Computed values

At the r²SCAN+rVV10 level, rock-salt YS shows a density of 4.80 g/cm3, a ΔE vs. competing phases of -33 meV atom⁻¹, a cohesion energy of 6.01 eV per atom and a total DOS at the Fermi energy of 0.44 per eV per atom. In experiments on YS (Fm-3m), the density is 4.92 g/cm³ (cubic).
At the r²SCAN+rVV10 level, Y2CuSb4 in C2/m, no. 12 shows a Wulff-averaged surface energy of 0.91 J m-2, a surface area fraction of the dominant form on the equilibrium crystal shape of 20 %, a particle flatness (Wulff model) of 1.066, a crystal elongation from the Wulff construction of 1, a Wulff shape sphericity Ψ of 0.95 and a formation energy at a particle size of 5 nm of -0.614 eV per atom.
According to r²SCAN+rVV10, the (20-1) face of SbTe2Se6 in C2/m, no. 12 has a work function of 5.43 eV.
According to r²SCAN, the (113) surface of Ti4ZnGa11 in P4mm has a surface energy per unit area of 1.23 J m-2.
At the r²SCAN level, the (110) surface of Sc16AgAl47 in I4/mmm shows a surface energy per unit area of 1.45 J m-2.
According to r²SCAN, LaYPd4 in Cmcm, no. 63 has a density of 8.91 g/cm3, a ΔE vs. competing phases of 33 meV atom⁻¹, a cohesion energy of 4.93 eV per atom and a total DOS at the Fermi energy of 0.28 per eV per atom.
At the HSE06+D3 level, CuTaS3 in Pnma, no. 62 shows an average volume per atom of 18.7 Å^3/atom. Experimentally, CuTaS3 (Pnma) has a volume of 19.80 Å³/atom (diffraction).
According to r²SCAN+rVV10, Bi4Sb2S9 in C2/c, no. 15 has an average volume per atom of 27.8 Å^3/atom.
At the r²SCAN level, Cu3O(BO3)F in P2_1/c, no. 14 shows a magnetic moment of 0.00 μB/atom.
According to r²SCAN, La4Pt2Bi in Cmcm, no. 63 has an average volume per atom of 32.2 Å^3/atom.
At the r²SCAN level, PrCuS2 in P2_1/c, no. 14 (remark: 4f moments left out) shows a magnetic moment of 0.00 μB/atom.
According to r²SCAN, Cu2CdIn2Se5 in Cm has a density of 5.65 g/cm3, a ΔE vs. competing phases of 12 meV atom⁻¹ and a cohesion energy of 3.22 eV per atom.
According to r²SCAN, the (20-1) face of Nb5In in C2/m, no. 12 has a surface energy per unit area of 2.05 J m-2.
At the r²SCAN+rVV10 level, the (310) face of columbite CaNb2O6 shows a surface energy per unit area of 1.30 J m-2.
At the r²SCAN level, SrMnSbF in P4/nmm, no. 129 shows a shear modulus of 29 GPa and a Young's modulus (Y) of 72 GPa.
At the DFT-LDA level, TlNiS in I41/a shows a density of 9.22 g/cm3, a ΔE vs. competing phases of 60 meV atom⁻¹ and a total DOS at the Fermi energy of 0.81 per eV per atom.
According to GGA-PBEsol, Cu8Mg4Ge4Te15Cl in Cm, no. 8 has an average volume per atom of 27.6 Å^3/atom.
At the r²SCAN level, CrNi6Ga in P4/mmm, no. 123 shows a maximum magnetic moment on an individual atom of 2.31 μ_B, a magnetization of 0.18 T, a magnitude of the spin polarisation P at the Fermi energy of 79 % and an energy of the lowest non-ferromagnetic order relative to the ferromagnetic state of 10 meV per magnetic atom.
According to HSE, Na7Sr8Mn8PdH48 in P1, no. 1 (remark: the magnetic order is undecided) has a magnetic moment of 0.07 μB/atom.
At the r²SCAN level, Y3BiO7 in Cmcm shows a calculated band gap of 1.92 eV.
At the r²SCAN level, beta-Mn3Al9Si shows an E_f of -0.23 eV per atom.
According to r²SCAN, the (010) face of TiTaNb in Fmm2, no. 42 has a surface energy per unit area of 2.20 J m-2.
At the r²SCAN level, the (110) surface of LiLa(CN2)2 in P21/m shows a surface energy per unit area of 0.57 J m-2.
At the r²SCAN+U level, MnSO4 in Cmcm, no. 63 shows an E_f of -1.85 eV per atom. As measured, MnSO4 (Cmcm) has a formation enthalpy of -1065.2 kJ/mol (orthorhombic).